First-principles data

Calculations on tetragonal UAu2Si2 (P4/nmm) with PBEsol+U (remark: not the ground state) yield a calculated band gap of 0.00 eV. Measurements on UAu2Si2 (I4/mmm) find a band gap of 0 eV (a metal, no gap).
Calculations on A15 V3Sn (Pm-3n) (uniaxial strain ε = -1.2% along [111]) with HSE06 hybrid DFT yield a calculated band gap of 0.00 eV. In experiments on unstrained V3Sn (A15, Pm-3n), the band gap is 0 eV (a metal, no gap).
With r2SCAN+SOC, we obtain for monoclinic SrCaPd2Sn4Si2 (C2) (at the lattice parameters of SrCaPd2Ga4Si2) a calculated band gap of 0.00 eV.
With HSE06 hybrid DFT, we obtain for monoclinic Sc2IrNi2Pt (C2/c) (under +3.38% shear between [001] and [010]) a calculated band gap of 0.00 eV.